{"formula": "TiAl2", "sg": "Cmmm", "case": "+2.4% [100] uniaxial strain", "xc": "DFT-PBE", "lattice constant a [Å]": 4.028, "lattice constant b [Å]": 12.11, "lattice constant c [Å]": 3.978, "density [g/cm³]": 3.486, "mean distance to the nearest neighbour [Å]": 2.743, "shortest distance from Ti to its first shell of neighbours [Å]": 2.740, "observed": "TiAl2 (Cmmm): a = 3.959, b = 12.094 Å (diffraction, on the paper's own axes); unstrained TiAl2 (I41/amd): density = 3.512 g/cm³ (X-ray density)"}
{"formula": "4H-GeC", "sg": "P63mc", "case": "started as P63mc", "xc": "DFT-r2SCAN", "lattice constant a [Å]": 3.227, "lattice constant c [Å]": 10.58, "density [g/cm³]": 5.893, "mean distance to the nearest neighbour [Å]": 1.977, "shortest distance from Ge to another atom [Å]": 1.976}
{"formula": "HfTa2C3", "sg": "Cmcm", "xc": "DFT-PBEsol", "lattice constant a [Å]": 4.489, "lattice constant b [Å]": 13.47, "lattice constant c [Å]": 4.496, "density [g/cm³]": 14.09, "mean distance to the nearest neighbour [Å]": 2.227}
{"formula": "Cu5Ge2", "sg": "R-3m", "case": "(0001) biaxial strain, ε = -3.6%", "xc": "DFT-PBE", "lattice constant a [Å]": 3.978, "lattice constant c [Å]": 20.72, "density [g/cm³]": 8.123, "mean distance to the nearest neighbour [Å]": 2.456, "shortest distance from Ge to its first shell of neighbours [Å]": 2.442, "longest distance from Ge to its first shell of neighbours [Å]": 2.892}